Computed values

monoclinic Na$_4$V$_2$O$_7$ (No. 12) by PBE+U -> length of lattice vector a 9.884 angstrom, b-axis length 5.883 angstrom, lattice parameter c 6.741 angstrom, β (conventional cell) 97.30 °
orthorhombic GeSiCSn (No. 31), uniaxial [100] strain of +3% by PBEsol -> length of lattice vector a 3.192 angstrom, b-axis length 8.637 angstrom, lattice parameter c 4.922 angstrom, crystal density 5.663 g/cm3, mean NN distance 2.138 angstrom, shortest Si nearest-neighbour distance 1.860 angstrom
orthorhombic ordered ScHf$_{2.5}$Zr$_{0.5}$N (No. 38), -1.5% (100) biaxial strain by PBEsol -> length of lattice vector a 9.607 angstrom, b-axis length 3.117 angstrom, lattice parameter c 11.80 angstrom, crystal density 10.35 g/cm3, mean NN distance 2.346 angstrom, shortest Hf nearest-neighbour distance 2.148 angstrom
trigonal ordered ZrS$_{0.5}$SeTe$_{0.5}$ (No. 156), uniaxial [1-100] strain of -2% by PBE+D3(BJ) -> length of lattice vector a 3.633 angstrom, lattice parameter c 25.49 angstrom, crystal density 5.624 g/cm3, mean NN distance 2.679 angstrom, shortest Te nearest-neighbour distance 2.902 angstrom, longest Te–X distance (X = first-shell neighbor) 2.964 angstrom
tetragonal LaYCuS$_4$ (No. 107), P = 15 GPa by PBEsol -> length of lattice vector a 4.034 angstrom, lattice parameter c 14.89 angstrom, crystal density 5.750 g/cm3, mean NN distance 2.403 angstrom
α-CsPbI$_3$ (No. 221) by r2SCAN -> length of lattice vector a 6.348 angstrom, crystal density 4.678 g/cm3, mean NN distance 3.437 angstrom [experiment: a = 6.289 Å (cubic perovskite)]
BaMnSb (Pnma) by PBE -> length of lattice vector a 8.387 angstrom, b-axis length 4.961 angstrom, lattice parameter c 8.246 angstrom
orthorhombic Li$_{12}$Mn$_4$SO$_{11}$ (No. 38) by PBEsol (remark: not the ground state) -> length of lattice vector a 3.557 angstrom, b-axis length 12.78 angstrom, lattice parameter c 12.90 angstrom, crystal density 2.896 g/cm3, mean NN distance 1.891 angstrom, shortest S nearest-neighbour distance 2.191 angstrom
hexagonal Zr$_2$MnNi$_3$ (No. 194) by PBE -> length of lattice vector a 4.974 angstrom, lattice parameter c 8.043 angstrom
tetragonal Sr$_2$ZrSnO$_6$ (No. 87), uniaxial [001] strain of -1.6% by PBEsol -> length of lattice vector a 5.747 angstrom, lattice parameter c 8.126 angstrom, crystal density 5.954 g/cm3, mean NN distance 2.156 angstrom, shortest Sn nearest-neighbour distance 2.022 angstrom, longest Sn–X distance (X = first-shell neighbor) 2.069 angstrom
rhombohedral Mn$_2$CrFe$_3$O$_8$ (No. 166) by PBE+U -> length of lattice vector a 6.086 angstrom, lattice parameter c 14.96 angstrom
orthorhombic AuIn$_2$Sn$_2$ (No. 41), +3% (001) biaxial strain by PBEsol -> length of lattice vector a 6.464 angstrom, b-axis length 6.740 angstrom, lattice parameter c 11.21 angstrom, crystal density 9.034 g/cm3, mean NN distance 2.833 angstrom, shortest In nearest-neighbour distance 2.836 angstrom
rhombohedral NbCrCSi (No. 160), P = 6 GPa by PBE -> length of lattice vector a 2.970 angstrom, lattice parameter c 19.13 angstrom, crystal density 6.306 g/cm3, mean NN distance 2.166 angstrom, average distance from the Nb site to its 3 nearest neighbors 2.173 angstrom
K2NaMn2F7 (I4/mmm) by PBE+U -> length of lattice vector a 4.225 angstrom, lattice parameter c 21.71 angstrom
tetragonal Hf$_2$Ti$_2$VN$_5$ (No. 139), +2% (001) biaxial strain by PBEsol -> length of lattice vector a 3.125 angstrom, lattice parameter c 21.38 angstrom, crystal density 9.125 g/cm3, mean NN distance 2.071 angstrom, shortest Ti nearest-neighbour distance 1.976 angstrom, longest Ti–X distance (X = first-shell neighbor) 2.241 angstrom
Ru7Co (Amm2), -1% uniaxial strain along [001] by PBEsol -> length of lattice vector a 2.683 angstrom, b-axis length 8.418 angstrom, lattice parameter c 9.127 angstrom, crystal density 12.35 g/cm3, mean NN distance 2.583 angstrom, shortest Ru nearest-neighbour distance 2.572 angstrom
trigonal Sc$_2$Ge$_2$Te$_5$ (No. 164) by rev-vdW-DF2 -> length of lattice vector a 4.169 angstrom, lattice parameter c 17.06 angstrom, crystal density 5.647 g/cm3, mean NN distance 2.916 angstrom
trigonal Au$_7$Ag$_3$Sn$_2$Bi$_3$ (No. 156), P = 6 GPa by PBE -> length of lattice vector a 4.556 angstrom, lattice parameter c 18.53 angstrom, crystal density 12.80 g/cm3, mean NN distance 2.809 angstrom, shortest Sn nearest-neighbour distance 2.763 angstrom, longest Sn–X distance (X = first-shell neighbor) 3.228 angstrom
TaNbCN (P4/mmm) by r2SCAN -> length of lattice vector a 3.133 angstrom, lattice parameter c 4.458 angstrom, crystal density 11.38 g/cm3, mean NN distance 2.215 angstrom, shortest N nearest-neighbour distance 2.215 angstrom, longest N–X distance (X = first-shell neighbor) 2.229 angstrom
cubic Cr$_3$Si (No. 223), -3.6% (111) biaxial strain by PBE -> length of lattice vector a 4.450 angstrom, crystal density 6.955 g/cm3, mean NN distance 2.281 angstrom, shortest Cr nearest-neighbour distance 2.225 angstrom, longest Cr–X distance (X = first-shell neighbor) 2.825 angstrom, ε$_{zz}$ (z normal to the (111) plane) 2.698 % [experiment: unstrained Cr3Si (A15, Pm-3n): a = 4.564 Å (X-ray diffraction), density = 6.5 g/cm³]
rhombohedral ZnSnO$_3$ (No. 155), +1.2% (0001) biaxial strain by PBE -> length of lattice vector a 5.410 angstrom, lattice parameter c 14.29 angstrom, crystal density 6.386 g/cm3, mean NN distance 2.068 angstrom, shortest Zn nearest-neighbour distance 2.066 angstrom, longest Zn–X distance (X = first-shell neighbor) 2.066 angstrom
WTiV2Si4 (Pmm2) by PBEsol -> length of lattice vector a 3.022 angstrom, b-axis length 7.808 angstrom, lattice parameter c 4.625 angstrom, crystal density 6.785 g/cm3, mean NN distance 2.527 angstrom, shortest V nearest-neighbour distance 2.493 angstrom
EuFe2PAs (I4mm) by PBE -> length of lattice vector a 3.882 angstrom, lattice parameter c 10.69 angstrom, crystal density 7.617 g/cm3, mean NN distance 2.405 angstrom, shortest Eu nearest-neighbour distance 3.134 angstrom, longest Eu–X distance (X = first-shell neighbor) 3.882 angstrom
Pb2FeTaO6 (Fm-3m), +2% uniaxial strain along [111] by r2SCAN (remark: not the ground state) -> length of lattice vector a 8.025 angstrom, crystal density 9.607 g/cm3, mean NN distance 2.157 angstrom, shortest Ta nearest-neighbour distance 1.988 angstrom, longest Ta–X distance (X = first-shell neighbor) 1.988 angstrom, mean transverse strain ε$_{trans}$ -0.566 %
orthorhombic CuGaSeTe (No. 24) by LDA -> length of lattice vector a 5.716 angstrom, b-axis length 5.727 angstrom, lattice parameter c 11.39 angstrom, crystal density 6.055 g/cm3, mean NN distance 2.424 angstrom
tetragonal ordered Hf$_{0.25}$Zr$_{0.75}$O$_2$ (No. 121), uniaxial [110] strain of +0.5% by PBEsol -> length of lattice vector a 5.065 angstrom, lattice parameter c 10.33 angstrom, crystal density 7.272 g/cm3, mean NN distance 2.068 angstrom, shortest Zr nearest-neighbour distance 2.072 angstrom, longest Zr–X distance (X = first-shell neighbor) 2.085 angstrom
barium monoferrite (BaFe$_2$S$_4$), +2.4% (001) biaxial strain by r2SCAN -> length of lattice vector a 7.925 angstrom, lattice parameter c 5.318 angstrom, crystal density 3.751 g/cm3, mean NN distance 2.384 angstrom, shortest Ba nearest-neighbour distance 3.356 angstrom, longest Ba–X distance (X = first-shell neighbor) 4.180 angstrom [experiment: unstrained BaFe2S4 (β, I4/m): a = 7.678, c = 5.292 Å]
monoclinic Pd$_7$Se$_2$ (No. 14), -1.2% (010) biaxial strain by PBEsol -> length of lattice vector a 5.463 angstrom, b-axis length 5.434 angstrom, lattice parameter c 9.243 angstrom, crystal density 10.95 g/cm3, mean NN distance 2.460 angstrom, shortest Se nearest-neighbour distance 2.437 angstrom [experiment: Pd7Se2 (P21/c): a = 5.495, b = 5.37, c = 9.441 Å (diffraction, on the paper's own axes)]
orthorhombic Ba$_2$BiTaO$_6$ (No. 25), uniaxial [001] strain of +2% by PBE -> length of lattice vector a 4.057 angstrom, b-axis length 7.981 angstrom, lattice parameter c 5.683 angstrom, crystal density 6.863 g/cm3, mean NN distance 2.139 angstrom, shortest Bi nearest-neighbour distance 2.213 angstrom
orthorhombic TiMo (No. 65) by PBE -> length of lattice vector a 3.175 angstrom, b-axis length 4.666 angstrom, lattice parameter c 4.304 angstrom, crystal density 7.489 g/cm3, mean NN distance 2.674 angstrom, shortest Mo nearest-neighbour distance 2.674 angstrom
Hg2Cd2O3S (P4/mmm) by PBEsol -> length of lattice vector a 3.556 angstrom, crystal density 9.481 g/cm3, mean NN distance 2.309 angstrom
monoclinic MgSiO$_3$ (No. 8) by PBE -> length of lattice vector a 13.26 angstrom, b-axis length 2.813 angstrom, lattice parameter c 5.854 angstrom, crystal density 3.120 g/cm3, mean NN distance 1.751 angstrom, β (conventional cell) 101.8 ° [experiment: MgSiO3 (enstatite, Pbca): density = 3190 kg/m³]